{"compound": "Rb3Au3Bi2", "space_group": "R-3m, no. 166", "method": "HSE06", "calculated smallest direct gap [eV]": 1.63}
{"compound": "Sc2O3", "space_group": "P-3m1", "expt.": "Sc2O3 (Ia-3): density = 3.86 g/cm³ (calculated theoretical (pore-free) density); Sc2O3 (bixbyite, Ia-3): band gap = 6.3 eV", "method": "HSE06", "calculated smallest direct gap [eV]": 5.66, "D_calc [g/cm³]": 4.18, "energy relative to competing phases [meV per atom]": 144}
{"compound": "Cu2PtBr6", "space_group": "P-31m, no. 162", "method": "HSE06", "calculated smallest direct gap [eV]": 1.03}
{"compound": "Y2TeSe2", "space_group": "C2/m, no. 12", "method": "HSE06", "calculated smallest direct gap [eV]": 1.72, "D_calc [g/cm³]": 4.96, "energy relative to competing phases [meV per atom]": 9}
{"compound": "PrLuO3 perovskite", "method": "r2SCAN", "remark": "4f levels left out", "calculated smallest direct gap [eV]": 5.02}
{"compound": "CuSiO3", "space_group": "C2/c, no. 15", "expt.": "CuSiO3 (dehydrated dioptase, R-3): band gap = 3.52 eV (powder, 300 K, UV-VIS reflectance)", "method": "rev-vdW-DF2", "calculated smallest direct gap [eV]": 0.68}
{"compound": "Ag2TiBr6", "space_group": "R-3, no. 148", "method": "HSE06", "calculated smallest direct gap [eV]": 2.07}
{"compound": "Ba2PdO2Cl2", "space_group": "I4/mmm", "method": "HSE06", "calculated smallest direct gap [eV]": 1.50}
{"compound": "TlYI4", "space_group": "P-1", "method": "r2SCAN", "calculated smallest direct gap [eV]": 3.38}
{"compound": "KTaSe3", "space_group": "R3m, no. 160", "method": "HSE06", "calculated smallest direct gap [eV]": 1.71}
{"compound": "SrCrF4", "space_group": "I4/mcm, no. 140", "method": "HSE06", "calculated smallest direct gap [eV]": 4.96}
{"compound": "CdBrF", "space_group": "Pnma", "method": "HSEsol", "calculated smallest direct gap [eV]": 3.72, "D_calc [g/cm³]": 5.12}
{"compound": "MgI2", "space_group": "Pa-3, no. 205", "method": "HSE06", "calculated smallest direct gap [eV]": 2.70}
{"compound": "CrO", "space_group": "Cmcm, no. 63", "method": "r²SCAN+U", "calculated smallest direct gap [eV]": 1.94}
{"compound": "BaCaPb", "space_group": "Pnma, no. 62", "method": "HSE06", "calculated smallest direct gap [eV]": 0.65}
{"compound": "Cu2ThSe3", "space_group": "Cmc2_1, no. 36", "method": "r²SCAN+rVV10", "calculated smallest direct gap [eV]": 0.75}
{"compound": "CsRbO", "space_group": "R3m, no. 160", "method": "HSE06", "calculated smallest direct gap [eV]": 2.43}
{"compound": "Cs3PtI", "space_group": "R3c, no. 161", "method": "HSE06", "calculated smallest direct gap [eV]": 1.74}
{"compound": "Co2OCl2", "space_group": "Fddd, no. 70", "method": "r²SCAN+U+rVV10", "calculated smallest direct gap [eV]": 2.86}
{"compound": "Cs2LiAlF6", "space_group": "Fm-3m, no. 225", "method": "r²SCAN0", "calculated smallest direct gap [eV]": 10.84, "D_calc [g/cm³]": 4.56, "energy relative to competing phases [meV per atom]": 83}
{"compound": "NaOCN", "space_group": "Ima2", "method": "r2SCAN", "calculated smallest direct gap [eV]": 5.60}
{"compound": "NiMnSb2O6", "space_group": "P21/c", "method": "PBE", "calculated smallest direct gap [eV]": 0.79}
{"compound": "chalcopyrite InGaP2", "space_group": "I-42d", "expt.": "Ga0.5In0.5P (alloy, F-43m): band gap = 1.85 eV (direct)", "method": "HSE06", "calculated smallest direct gap [eV]": 2.04}
{"compound": "Sc3Cu3Sb4", "space_group": "I-43d, no. 220", "method": "HSE06", "calculated smallest direct gap [eV]": 0.67}
{"compound": "BaZnS2", "space_group": "Pnma", "method": "r²SCAN+rVV10", "calculated smallest direct gap [eV]": 2.18}
{"compound": "Na2AgP", "space_group": "P6_3/mmc, no. 194", "method": "HSE06", "calculated smallest direct gap [eV]": 0.23, "D_calc [g/cm³]": 3.77, "energy relative to competing phases [meV per atom]": 57}
{"compound": "Li2MnF6", "space_group": "I4122", "method": "r2SCAN", "calculated smallest direct gap [eV]": 3.37}
{"compound": "Cs2U3Si2O13", "space_group": "R-3m", "method": "r2SCAN", "calculated smallest direct gap [eV]": 0.82}
{"compound": "Cs2Co2O5", "space_group": "P-3c1, no. 165", "method": "r2SCAN", "calculated smallest direct gap [eV]": 1.36}
{"compound": "Rb2MoO3(SeO3)", "space_group": "Pnma, no. 62", "method": "r²SCAN+U", "calculated smallest direct gap [eV]": 3.58}
{"compound": "Mg3Ta6O11", "space_group": "P-3m1", "method": "HSE06", "calculated smallest direct gap [eV]": 1.72}
{"compound": "RbCaSb", "space_group": "P4/nmm, no. 129", "method": "PBE", "calculated smallest direct gap [eV]": 1.64}